- Ga2TeSe in Ima2: mBJ calculated lowest direct bandgap 0.353 eV; vs experiment: GaTe0.5Se0.5 (alloy, monoclinic, C2/m): band gap = 1.8 eV (nanostructure, photoluminescence)
- Pd2Co3Ge3 in P3m1, no. 156, same cell size and shape as Co3Pd2Ni3: GGA-PBEsol density of states N(E) averaged over approximately E_F ± 0.2 eV 0.884 states/eV per atom, spin polarisation near the Fermi level -20.42 %, highest spin magnetic moment among all atomic sites 1.205 Bohr magnetons
- Pt8Ag in I4/mmm: rSCAN density of states N(E) averaged over approximately E_F ± 0.2 eV 1.116 states/eV per atom
- Zn5Mg2O7 in Imm2, no. 44, ordering with Imm2 symmetry, 48% of pairs unlike: MACE-MPA-0 (machine-learned potential) ΔH_f -1.91 eV per atom
- AmOBr, sheet: r²SCAN (remark: doubtful) density of states N(E) averaged over approximately E_F ± 0.2 eV 0.493 states/eV per atom, spin polarisation near the Fermi level 100 %
- CS2 in P4_2/mnm, no. 136, at a pressure of 4.5 GPa: rVV10 volume 19.9 A^3/atom
- Y2ScNbO7 in Cmcm: r²SCAN ΔH_f -3.55 eV per atom
- Al3Ni2Nb in P4/mmm, no. 123: r²SCAN elastic modulus C33 220.6 GPa, elastic modulus C44 129.0 GPa, VRH Poisson's ratio 0.282, v_L (polycrystal) 6.850 km/s, polycrystalline transverse sound velocity 3.771 km/s, Debye temperature (elastic) 528.3 K
- CdFe2Ti in P4/mmm, no. 123: r²SCAN+rVV10 (remark: doubtful) density of states N(E) averaged over approximately E_F ± 0.2 eV 0.891 states/eV per atom, avg. Fermi velocity v_F 2.835 10⁵ m/s, spin polarisation near the Fermi level -45.72 %, highest spin magnetic moment among all atomic sites 2.706 Bohr magnetons
- TiVPtS6 in Cm: BEEF-vdW magnetization M 0.11 μB/atom
- ZnGeSi2N4 in I-4: LDA density of states N(E) averaged over approximately E_F ± 0.2 eV 0.099 states/eV per atom
- SnPo in F-43m, no. 216: r²SCAN D_calc 5.627 g/cm3, mean NN distance 3.155 angstrom, cell length a 7.286 angstrom, Sn-site bond length averaged over the 4 nearest neighbours 3.155 angstrom